Computed values

Compound & Symmetry & Case & Theory & Mean atomic volume [Å³/atom] & experiment \\
\hline
MoAs$_2$ & C2/m, no. 12 & initial symmetry C2/m & GGA-PBEsol & 17 & MoAs2 (C2): volume 16.77 Å³/atom (diffraction) \\
Cd2SeTe & P-4m2 & - & Stillinger-Weber (force field) & 31 & - \\
NiAs-type AlAs & P63/mmc & - & PBEsol+D3(BJ) & 17 & AlAs (F-43m): volume 22.67 Å³/atom (diffraction) \\
PdSe2 & P21/c & -1% biaxial strain in the (001) plane & r²SCAN+rVV10 & 22 & unstrained PdSe2 (Pbca): volume 21.20 Å³/atom (diffraction) \\
WC-type NbN & P$\bar{6}$m2, no. 187 & - & MACE-MPA-0 (machine-learned potential) & 11 & volume 10.44 Å³/atom (diffraction) \\
ZnO & F-43m & +1.5% uniaxial strain along [001] & r²SCAN & 12 & unstrained ZnO (P63mc): volume 11.90 Å³/atom (298 K, diffraction) \\
ordered MoS$_{1.5}$Se$_{0.5}$ & Pm, no. 6 & - & r²SCAN+rVV10 & 19 & - \\
CsNa$_2$BN$_2$ & I4/mmm, no. 139 & - & HSE & 17 & - \\
La$_2$Zn$_2$Sn & Immm, no. 71 & - & BEEF-vdW & 26 & - \\
Al5N2P2Sb & R3m & +1.5% uniaxial strain along [11-20] & GGA-PBEsol & 17 & - \\
rock-salt SiC & Fm$\bar{3}$m, no. 225 & - & non-SCC DFTB (tight binding) & 11 & SiC (R3m): volume 10.33 Å³/atom (diffraction) \\
LaPtP & P$\bar{6}$m2, no. 187 & - & TPSS & 21 & - \\
ordered In$_{0.75}$Ga$_{0.25}$Se & R3m, no. 160 & biaxially strained by -1.5% in the (0001) plane & r²SCAN+D3(BJ) & 28 & - \\
AgIn$_2$ & P6$_3$/mmc, no. 194 & - & PBEsol+D3(BJ) & 21 & AgIn2 (I4/mcm): volume 22.17 Å³/atom (diffraction) \\
Ba2Ca2Au4AsP3 & Cm & - & PET-OMAD-S (machine-learned potential) & 23 & - \\
RbBiS$_2$ & R3m, no. 160 & - & PBEsol+D3(BJ) & 27 & - \\
HfSnPt$_2$Se$_8$ & P2/m, no. 10 & uniaxial strain ∥ [100]: +1.2% & vdW-DF-cx & 24 & - \\
RhCu$_2$In & P4/mmm, no. 123 & - & TM & 14 & - \\
Ti$_2$MoRu & Fm$\bar{3}$m, no. 225 & - & r²SCAN & 15 & - \\
SnSiGe$_5$C & Cm, no. 8 & - & GGA-PBEsol & 20 & - \\
LuSc$_3$S$_4$F$_4$ & I4mm, no. 107 & biaxially strained by +0.75% in the (110) plane & r²SCAN+SOC & 14 & - \\
In$_5$N$_2$P$_2$Sb & R3m, no. 160 & - & GGA-PBEsol & 23 & - \\
Sn$_3$SeS & Cmcm, no. 63 & - & GGA-PBEsol & 25 & - \\
Ga$_2$AlB$_2$N$_5$ & Cm, no. 8 & - & MS-PBEl & 9 & - \\